Computed values

| Compound | Space group | Case | Functional | Calculated band-gap energy [eV] | experimental value |
|---|---|---|---|---|---|
| 3C-SiC | F-43m | (110) surface, 6.2 Å film, hydrogen-capped | r2SCAN meta-GGA | 2.87 | bulk SiC (cubic, F-43m): band gap 2.42 eV |
| CoCl2 | - | sheet | optB86b-vdW | 0.23 | - |
| (010) tantala surface | Pmmn | 6.6 Å film | GGA-PBEsol | 1.62 | bulk Ta2O5 (phase not stated): band gap 4.0 eV (approximate) |
| Ga5P2As3 | R3m | (11-20) surface, 6.0 Å film | DFT-LDA | 0.36 | bulk GaAs0.6P0.4 (alloy, F-43m): band gap 1.91 eV (300 K) |
| (11-20) Pb4S2SeTe surface | R3m | 6.6 Å film | r2SCAN0 | 1.87 | - |
| (11-20) InBNP surface | P3m1 | 5.1 Å film | HSE03 | 0.91 | - |
| (110) fluorite-type titanium hydride surface | - | 7.8 Å film | GGA-PBE | 0.00 | bulk TiH2 (Fm-3m): band gap 0 eV (metallic, no gap) |
| 1T-TiSe2 | P-3m1 | - | rev-vdW-DF2 | 0.00 | band gap 0.08 eV (1T, normal (undistorted) phase, single crystal, ARPES) |
| α-cristobalite silica | P41212 | - | revTPSS | 5.76 | SiO2 (amorphous, fused silica): band gap 8.9 eV |
| Sb4Se3Te3 | Pm | sheet, 2 layers | DFT-LDA | 0.23 | bulk Sb2Se1.5Te1.5 (alloy): optical gap 0.09 eV (optical properties) |
| Si3Ge | P-4m2 | - | DFT-LDA | 0.30 | - |
| (11-20) InBP2 surface | R3m | 7.4 Å film | GGA-PBE | 0.60 | - |
| GaYO3 | R3c | - | GGA-PBEsol | 3.30 | - |
| AlScIn4As6 | P3m1 | - | GGA-PBEsol | 0.42 | - |
| aluminum tantalate | Cmc21 | - | vdW-DF-cx | 3.39 | - |
| Mo | Im-3m | (001) surface, 11.0 Å film | DFT-LDA | 0.00 | bulk Mo (Im-3m): band gap 0 eV (a metal, no gap) |